First-principles data

Crystal; Symmetry; System; Theory; Volume [Å³/atom]; measured
trinickel silicide; P63/mmc, #194; -; AM05; 10.3; -
BeHg2Zn2Te5; R3m, #160; -; HISS; 29.7; -
Ti2RuZn; P4/mmm, #123; -2% [001] uniaxial strain; PBEsol; 14.4; -
Zr3Mn2Pd; P4/mmm, #123; -; SevenNet-0 (machine-learned potential); 17.1; -
In2AlGaSe6; P1, #1; -; PBEsol; 26.5; -
Pd6Ge2Si; P-6, #174; -; HSEsol; 14.3; -
SrMg; Pm-3m, #221; -; MACE-MPA-0 (machine-learned potential); 36.7; -
Pb4SnS3Se2; Imm2, #44; biaxially strained by -2% in the (100) plane; LDA; 25.1; -
MoSeTe; Pm; -; vdW-DF3-opt1; 23.1; -
A15 Mo3Pt; Pm-3n, #223; -; LDA; 14.9; volume = 15.50 Å³/atom (diffraction)
SnGe2C; R3m, #160; 4 GPa; PET-OMat-S (machine-learned potential); 19.1; -
TiNiSi2; P4/nmm, #129; -; r2SCAN-L; 13.4; -